Computed values

[DFT (PBEsol)] SrCaHf2O6 (No. 225): mean electron mass = 0.48 electron masses
[SevenNet-0+D3(BJ) (machine-learned potential)] NaSbS3 (No. 161): elastic constant C11 = 67.53 GPa, elastic constant C12 = 49.39 GPa, elastic constant C13 = 33.18 GPa, elastic constant C33 = 43.79 GPa, elastic constant C44 = 2.33 GPa
[rSCAN] NaPb3 (Pm-3m) (remark: doubtful: the k-mesh, or the interpolation on it, may be too coarse): density of states within about 0.2 eV of the Fermi level = 0.491 states/eV per atom
[DFT-LDA] ZrSe2, sheet: electron affinity = 5.38 eV
[r2SCAN+SOC] AuC6 (No. 191) (remark: doubtful: it relaxed to a cell whose proportions differ from the given one's by over 8%): theoretical band gap = 0.00 eV
[DFT (PBEsol)] CuF2 (No. 136), biaxially strained by +1.2% in the (001) plane: net moment = 0.33 μB per atom
[BLYP] Al3PAs2 (No. 44), same cell size and shape as Ga3PAs2: mean electron mass = 0.11 electron masses
[DFT-LDA] Ba2TiNbO6 (No. 123): density of states within about 0.2 eV of the Fermi level = 0.192 states/eV per atom
[revPBE+D3] InGa3Al2N6 (No. 115) (remark: doubtful: it includes the strain energy of another functional's geometry): energy of formation = -0.60 eV per atom
[MEAM (force field)] Mn2CoFe (P4/mmm): volume = 11.7 Å³ per atom
[PET-OMAD-S+D3(BJ) (machine-learned potential)] Ga5AlP2As4 (R3): volume = 21.2 Å³ per atom
[DFT (PBEsol)] Ge: Poisson's ratio (Hill average) = 0.212, Vickers hardness (empirical estimate) = 7.235 GPa, longitudinal speed of sound in a polycrystal = 4.984 km/s, transverse speed of sound in a polycrystal = 3.012 km/s, elastic Debye temperature = 349.4 K [experimental value: Poisson's ratio 0.207 (isotropic average of measured elastic constants), Knoop hardness 7.65 GPa, longitudinal speed of sound 5400 m/s, or 5.4 km/s (low frequency), transverse speed of sound 3.207 km/s (cubic, 0 K), Debye temperature 374 K (compiled low-temperature limit)]